CsNbS2 (P-6m2) / WC (remark: doubtful: it includes the strain energy of another functional's geometry) / E_f -1.34 eV per atom
MgV3N (#221) / vdW-DF / calculated bandgap energy 0.00 eV
PdNiCuSi (#119) / DFT-LDA / density of states within about 0.2 eV of the Fermi energy 0.401 states/eV per atom / average Fermi velocity 6.397 10⁵ m/s
D022 VPd3 (I4/mmm), +1% biaxial strain in the (001) plane / DFT (PBEsol) / lowest zone-centre optic mode frequency (negative when imaginary) 145.0 1/cm
ZnCN2 (I-4m2) / DFT-LDA / θD from elastic constants 338.0 K
CaCuGe (#129) / DFT (PBEsol) / E_f -0.48 eV per atom
Ga3Al2N5 (#44) / r2SCAN meta-GGA / E_f -1.03 eV per atom
NiCuAl2 (#119) / DFT (PBEsol) / density of states within about 0.2 eV of the Fermi energy 0.315 states/eV per atom / average Fermi velocity 6.910 10⁵ m/s / polycrystalline shear modulus in the Voigt-Reuss-Hill approximation 54.25 GPa / Hill Young's modulus EH 145.2 GPa / single-crystal elastic constant C11 189.0 GPa / single-crystal elastic constant C12 165.0 GPa
NdFeSi3 (#42) / DFT (PBEsol) (remark: doubtful) / density of states within about 0.4 eV of the Fermi energy 1.482 states/eV per atom / spin polarisation near the Fermi level 69.28 % / maximum atom-resolved spin moment 3.052 μB
BeCd2S3 (#156) / DFT (PBEsol) (remark: without LO-TO splitting) / highest optical phonon frequency at Γ 628 1/cm
AgInAt4 (I-4) / DFT-LDA / calculated bandgap energy 0.86 eV
Li3SbS4 (#215), ε_biax = +1% in the (001) plane, all other strains zero / HSE06 hybrid DFT / calculated direct gap Eg,dir 2.451 eV
Sr2CN2O (R-3m) / MACE-MPA-0 (machine-learned potential) / lowest zone-centre optic mode frequency (negative when imaginary) 57.98 1/cm
Hf3GeC (#63) / HSE06 hybrid DFT / mean atomic volume 16.7 Å³ per atom
Ga4CN2O (I-42m) / MACE-MPA-0 (machine-learned potential) / E_f -0.55 eV per atom
BaS2 (#71) / r2SCAN meta-GGA / mean atomic volume 30.6 Å³ per atom; vs observed: BaS2 (C2/c): volume = 29.04 Å³/atom (diffraction)
TaAu2 (#139) / HSE06 hybrid DFT / mean atomic volume 17.2 Å³ per atom
PdNiGe (P4/nmm), +0.5% uniaxial strain along [110] / DFT (PBEsol) / lowest zone-centre optic mode frequency (negative when imaginary) 98.81 1/cm
Ba2Li (#140), at the lattice parameters of Ba2Zn / DFT-LDA / density of states within about 0.2 eV of the Fermi energy 1.426 states/eV per atom
Al3GaS4Se2 (#8) / SevenNet-0 (machine-learned potential) / bulk modulus B 26 GPa
Cs3VO4 (#121) / r²SCANh / calculated bandgap energy 4.37 eV
TaRhCoZn (#119), P = 20 GPa / PBEsol+DMFT / largest persistent d-electron local moment in the paramagnet 0.120 μB / largest unscreened (instantaneous) d-shell local moment 1.395 μB / quasiparticle mass renormalisation 1.191
In2SbBi (P-4m2) / r2SCAN meta-GGA / lowest zone-centre optic mode frequency (negative when imaginary) 31.15 1/cm / lattice thermal conductivity perpendicular to the c axis at 300 K 6.713 W/(m K)
MgO2 (Pa-3), -1% biaxial strain in the (001) plane / GW (G0W0 from HSE06) / calculated direct gap Eg,dir 8.601 eV; vs observed: MgO2 (Pa-3): optical gap = 4.41 eV (nanostructure, UV-Vis absorption)